zinc-blende CdS (space group F-43m), +2% uniaxial strain along [001], other dimensions held; DFT (r2SCAN); calculated band gap 1.48 eV [experimental value: unstrained CdS (sphalerite, F-43m): band gap = 2.4 eV]
tetragonal Ti4Zn (space group #139), under biaxial strain of -2.4% in the (100) plane; DFT (r2SCAN); volume per atom 16.1 A^3/atom
tetragonal AgCuAl3 (space group #107); MACE-MPA-0 (machine-learned potential); bulk modulus B 92 GPa
rhombohedral Al4PAs2Sb (space group #160), uniaxial strain ∥ [0001]: +3%; DFT (r2SCAN); total energy per atom referenced to zero strain 8.802 meV atom⁻¹; σ (uniaxial, tension positive) 3.942 GPa
orthorhombic PdPtTe2 (space group #47); hybrid DFT (HSE06) (remark: doubtful: it includes the strain energy of another functional's geometry); formation energy per atom -0.48 eV/atom
tetragonal Pb4SnS5 (space group #139); hybrid DFT (HSE06); calculated band gap 0.45 eV [experimental value: Pb0.8Sn0.2S (alloy, Pnma): band gap = 1.22 eV (295 K, diffuse reflectance)]
trigonal KAsS2 (space group #164); BEEF-vdW (remark: without LO-TO splitting); ω_max(Γ) 265 cm^-1
TiVGe (space group P4/nmm); hybrid DFT (HSE06); formation energy per atom -0.69 eV/atom
cubic Co4Ti3Mn (space group #229); r²SCAN+rVV10; formation energy per atom -0.42 eV/atom
Os4Al3Si (space group P4/mmm); DFT (r2SCAN); bulk modulus B 269 GPa
hexagonal Ba2ZnCuP2 (space group #187); PET-OMat-S (machine-learned potential) (remark: without LO-TO splitting); ω_max(Γ) 275 cm^-1
trigonal ZnTe (space group #156); DD-RSH-CAM; calculated smallest valence-to-conduction band gap at the same k-point 2.567 eV [experimental value: ZnTe (cubic, F-43m): band gap = 2.26 eV (300 K)]
tetragonal Zr2HfGeO8 (space group #82); vdW-DF2; formation energy per atom -3.33 eV/atom
MgZn5O6 (space group P31m); PET-OMAD-S (machine-learned potential); bulk modulus B 138 GPa
monoclinic Rb2NaInBr4 (space group #10); hybrid DFT (HSE06); average of the 6 shortest interatomic distances from the Rb site 3.451 Å
trigonal In3Ga3P4Sb2 (space group #156); PET-MAD-S 1.6 (machine-learned potential); elastic modulus C44 26.93 GPa; Poisson's ratio (Voigt–Reuss–Hill average) 0.284; estimated Vickers hardness (empirical correlation) 4.535 GPa; longitudinal wave speed cL in a polycrystal 4.484 km s⁻¹; transverse elastic wave velocity in the polycrystal 2.463 km s⁻¹; Debye temperature ΘD from the average sound velocity 276.8 K